Calculated properties

Formula	Space group	Theory	Volume [Å³/atom]	experiment
orthorhombic LiInS2	-	HSE06+D3	21.6	volume = 22.43 Å³/atom (diffraction)
IrTe3	R-3c	rev-vdW-DF2	25.1	-
cubic Rb2GeF6	Fm-3m, cubic	r2SCAN+rVV10	16.4	Rb2GeF6 (P63mc): volume = 16.35 Å³/atom (diffraction)
Na2LiAuTe2	Ibam, orthorhombic	r2SCAN+rVV10	28.3	-
CsCuSeO3	P2_1/m, monoclinic	DFT (r2SCAN)	19.9	-
Y2O2Se	P-3m1, trigonal	HSE06+D3	16.6	-
NaTlBa2Te4	I-42m	DFT (r2SCAN)	35.6	-
elpasolite K2NaScF6	-	HSE06+D3	14.8	volume = 15.20 Å³/atom (diffraction)
parkerite-type Rh3Bi2Se2	-	DFT (r2SCAN)	21.2	-
MnGeS2	P4/mmm	r2SCAN+rVV10	18.1	-
LaAg2Sn2	I4/mmm, tetragonal	DFT (r2SCAN)	24.7	-
gamma-TiH	P4_2/mmc, tetragonal	DFT (r2SCAN)	9.9	-
LuPt2	Imma, orthorhombic	DFT (r2SCAN)	19.2	-
Ba3SbF4	P4/mmm, tetragonal	r2SCAN+rVV10	24.3	-
Pb2OSe	P2_1/m, monoclinic	r2SCAN+rVV10	24.3	-
Li2SiO3	Ama2, orthorhombic	r2SCAN+rVV10	11.7	Li2SiO3 (Cmc21): volume = 9.83 Å³/atom (298 K, diffraction)